Simulation summary

According to HSE06, a neutral selenium monovacancy (next to 1 Hg and 3 Zn) in Hg2Zn5Se2Te5 (P1) (supercell size: 28 atoms) (remark: doubtful: a label or description may not fit the structure that was computed) has a calculated largest spacing between adjacent energy levels near the Fermi level of 1.438 eV and a calculated gap between the highest occupied and lowest unoccupied levels of 1.438 eV.
At the HSE06 level, As substituting for Al in WAlO4 (C2/m) (1 in 8) (remark: doubtful: the cell isn't fully relaxed) shows a calculated largest spacing between adjacent energy levels near the Fermi level of 1.529 eV and a calculated gap between the highest occupied and lowest unoccupied levels of 1.529 eV.
According to HISS, Pt substituting for Ir in Cs3IrO4 (I4/mmm) (1 in 4) has a calculated largest spacing between adjacent energy levels near the Fermi level of 2.231 eV, a calculated gap between the highest occupied and lowest unoccupied levels of 2.231 eV, a total spin moment per cell of 9 Bohr magnetons and a maximum spin magnetic moment on a single atom of 1.089 Bohr magnetons.
At the HSEsol level, a rhenium substitutional on molybdenum (site 2 of 4) in a sheet of TiMo4S8Se2 (on 1 of 8 sublattice sites) shows a calculated largest spacing between adjacent energy levels near the Fermi level of 0.355 eV and a calculated gap between the highest occupied and lowest unoccupied levels of 0.000 eV.
At the DD-RSH-CAM level, a neutral oxygen monovacancy (site 1 of 4) in JBW zeolite silica (supercell size: 36 atoms) shows a calculated largest spacing between adjacent energy levels near the Fermi level of 9.765 eV and a calculated gap between the highest occupied and lowest unoccupied levels of 9.765 eV. When undoped SiO2 (phase not stated) is measured, the band gap is 9.0 eV (300 K).
At the AK13 level, a bismuth substitutional on cadmium in NaTlCdTe2 (C2/m) (on 1 of 6 sublattice sites) shows a calculated largest spacing between adjacent energy levels near the Fermi level of 0.903 eV and a calculated gap between the highest occupied and lowest unoccupied levels of 0.000 eV.
At the HSE06 level, Rb3RhF6 (P-1) shows a calculated largest spacing between adjacent energy levels near the Fermi level of 4.738 eV and a calculated gap between the highest occupied and lowest unoccupied levels of 4.738 eV.
According to PBEsol, a neutral In vacancy in InAsO4 (Cmcm) (36-atom cell) has a calculated largest spacing between adjacent energy levels near the Fermi level of 1.806 eV and a calculated gap between the highest occupied and lowest unoccupied levels of 0.000 eV.
At the r²SCAN level, In2AlN3 (R3) shows a calculated largest spacing between adjacent energy levels near the Fermi level of 1.008 eV and a calculated gap between the highest occupied and lowest unoccupied levels of 1.008 eV.
According to HSE06, a lead substitutional on gallium in rock-salt gallium nitride (Fm-3m) (on 1 of 27 sublattice sites) has a calculated largest spacing between adjacent energy levels near the Fermi level of 1.304 eV and a calculated gap between the highest occupied and lowest unoccupied levels of 0.000 eV. In experiments on undoped GaN (wurtzite, P63mc), the band gap is 3.45 eV (298 K).
At the HSE06 level, rubidium metaarsenite (RbAsO2) (Pbcm) shows a calculated largest spacing between adjacent energy levels near the Fermi level of 5.175 eV and a calculated gap between the highest occupied and lowest unoccupied levels of 5.175 eV.
At the r²SCAN+D3(BJ) level, a phosphorus substitutional on selenium in Hf3S4SeTe (Cm) (on 1 of 4 sublattice sites) shows a calculated largest spacing between adjacent energy levels near the Fermi level of 0.222 eV and a calculated gap between the highest occupied and lowest unoccupied levels of 0.000 eV.
At the PBEsol level, a bromine substitutional on iodine (1-fold site) in AgTl2I3 (R-3) (on 1 of 18 sublattice sites) shows a calculated largest spacing between adjacent energy levels near the Fermi level of 2.061 eV and a calculated gap between the highest occupied and lowest unoccupied levels of 2.061 eV.
At the optB88-vdW level, neutral lithium in an interstitial position in ordered Sc0.125In0.875N (C2/m) (supercell size: 32 atoms) shows a calculated largest spacing between adjacent energy levels near the Fermi level of 0.351 eV and a calculated gap between the highest occupied and lowest unoccupied levels of 0.000 eV.
According to r²SCAN, a molybdenum substitutional on tin in cadmium tin phosphide chalcopyrite (on 1 of 8 sublattice sites) has a calculated largest spacing between adjacent energy levels near the Fermi level of 0.445 eV and a calculated gap between the highest occupied and lowest unoccupied levels of 0.445 eV. In the lab, undoped CdSnP2 (chalcopyrite, I-42d) shows a band gap of 1.17 eV (direct, lowest interband transition A).
According to TASK, a zinc substitutional on copper in cuprous aluminum tetrachloride (CuAlCl4) (I-4) (doped with 20% zinc) (remark: doubtful) has a calculated largest spacing between adjacent energy levels near the Fermi level of 2.756 eV. Measurements on undoped CuAlCl4 (P-42c) find an optical gap of 4.3 eV (powder, diffuse reflectance edge).